At the MN12-SX level, Mg₂HgZn₂Te₅ (R3m, No. 160) (at a pressure of 2 GPa) shows a calculated min. direct gap of 1.550 eV.
According to PBEsol, Tl₂SiSe₃ (P1̄, No. 2) (biaxially strained by -2.4% in the (001) plane, cell otherwise fixed) has a calculated min. direct gap of 1.235 eV.
At the evGW0@r2SCAN level, BN (Fmm2) (+4.5% shear strain between [100] and [010]) shows a calculated min. direct gap of 6.624 eV. When BN (hexagonal layered, P63/mmc) is measured, the smallest direct gap is 6.36 eV (film, 300 K, photocurrent excitation spectroscopy).
At the PBEsol level, ZnCd₂Se₃ (P3m1, No. 156) shows a calculated min. direct gap of 0.539 eV. In experiments on ZnCd2Se3 (alloy, P63mc), the band gap is 1.99 eV (295 K, photoluminescence).
At the HSE06 level, LiRhF4 (Cmmm) (+1.2% uniaxial strain along [010]) shows a calculated min. direct gap of 3.980 eV, an energy difference ΔE with respect to the unstrained lattice of 0.137 meV atom⁻¹ and an applied uniaxial stress (σ > 0 for tension) of 0.265 GPa.
At the r2SCAN level, CsKH₂I₄ (I422, No. 97) shows a calculated min. direct gap of 4.324 eV.
At the PBEsol level, La₂TeH₄ (R3̄m, No. 166) shows a calculated min. direct gap of 1.941 eV.
According to PBEsol, RbK3Zn2As2H2 (Pm) (-3.6% uniaxial strain along [001]) has a calculated min. direct gap of 1.783 eV.
At the HISS+SOC level, BiSb3STe5 (Pm) (+2.4% uniaxial strain along [001], other dimensions held) shows a calculated min. direct gap of 0.215 eV.
According to PBEsol+D3(BJ), RbBe₂F₅ (C2, No. 5) (+6.75% shear, axes [001] and [010]) has a calculated min. direct gap of 7.393 eV.
At the HSE06+D3(BJ) level, Li₂Bi₂O₂SSe (P4mm, No. 99) shows a calculated min. direct gap of 2.320 eV.
At the HISS level, dicalcium stannate (Ca₂SnO₄) (Pbam, No. 55) (+1.5% isotropic strain within the (001) plane) shows a calculated min. direct gap of 5.597 eV, an energy difference ΔE with respect to the unstrained lattice of 5.057 meV atom⁻¹ and an average in-plane stress (σ_xx + σ_yy)/2 (tensile > 0) of 4.126 GPa. In the lab, unstrained Ca2SnO4 (Pbam) shows a band gap of 5.05 eV.
According to HISS, MgZn₃Se₃Te (Pmm2, No. 25) (lattice fixed to that of CdZn₃Se₃Te) has a calculated min. direct gap of 2.519 eV.
At the HSE06 level, Hg₃ZnS₃Se (P3m1, No. 156) shows a calculated min. direct gap of 0.463 eV.
According to DD-RSH-CAM, wurtzite beryllium monosulfide (+2% isotropic strain within the (0001) plane) has a calculated min. direct gap of 6.427 eV.
At the HSE06 level, yttrium oxyselenide (Y₂O₂Se) (P3̄m1, No. 164) (+2.4% isotropic strain within the (0001) plane) shows a calculated min. direct gap of 3.539 eV.
According to sX-LDA, CdInAsS (R3m, No. 160) has a calculated min. direct gap of 0.640 eV.
At the HSE06 level, CsTlO₂ (R3m, No. 160) shows a calculated min. direct gap of 2.230 eV.
According to DD-RSH-CAM, pyrochlore Sc2Si2O7 (Fd-3m) (-3% biaxial strain in the (111) plane) has a calculated min. direct gap of 7.696 eV.
According to HSE06, rhombohedral cesium tribromogermanate (R3m, No. 160) has a calculated min. direct gap of 2.129 eV.
According to HSE06+D3(BJ), 3R-tungsten(IV) sulfide (R3m, No. 160) (+2.4% axial strain in the [112̄0] direction) has a calculated min. direct gap of 2.209 eV. Experimentally, unstrained WS2 (3R, R3m) has a smallest direct gap of 2.06 eV (77 K, A exciton transition energy, exciton binding not added).
At the HSE06 level, magnesium orthostannate (Mg₂SnO₄) (Imma, No. 74) shows a calculated min. direct gap of 3.363 eV.
According to HSE03, magnesium germanium diphosphide (MgGeP₂) (P4̄m2, No. 115) has a calculated min. direct gap of 0.904 eV. In experiments on MgGeP2 (sphalerite, F-43m), the band gap is 2.0 eV.
At the rSCAN level, Au₂Al₂SSe₃ (C2, No. 5) shows a calculated min. direct gap of 2.430 eV.
According to HSEsol, InBN₂ (P4̄m2, No. 115) has a calculated min. direct gap of 1.999 eV.
According to GW (G0W0 from r2SCAN), Sc₂AlN₃ (I4/mmm, No. 139) (+1.5% axial strain in the [001] direction) has a calculated min. direct gap of 1.578 eV.
According to N12-SX, Pb₂BiNbO₆ (R3, No. 146) (lattice fixed to that of Sn₂BiNbO₆) has a calculated min. direct gap of 3.641 eV.
At the HSE06 level, NaRa₂O₆Br (Fm3̄m, No. 225) (-1% isotropic strain within the (001) plane) shows a calculated min. direct gap of 2.853 eV.
According to HSE06, Mg₂HgZn₂O₅ (R3m, No. 160) has a calculated min. direct gap of 1.252 eV and a harmonic average of the effective mass of holes over crystal directions of 1.127 mₑ.
According to DSH, zinc metagermanate ilmenite (biaxially strained by +2.4% in the (0001) plane, cell otherwise fixed) has a calculated min. direct gap of 5.158 eV.
According to HSE06, titanium(IV) oxide (TiO₂) (Pna2₁, No. 33) (lattice fixed to that of GeO₂) has a calculated min. direct gap of 5.693 eV. As measured, unstrained TiO2 (anatase, I41/amd) has a smallest direct gap of 3.5 eV.
According to HSE06, caesium magnesium chloride (CsMgCl₃) (Pm3̄m, No. 221) (lattice fixed to that of CsCdCl₃) has a calculated min. direct gap of 5.085 eV. As measured, unstrained CsMgCl3 (P63/mmc) has a band gap of 8.5 eV.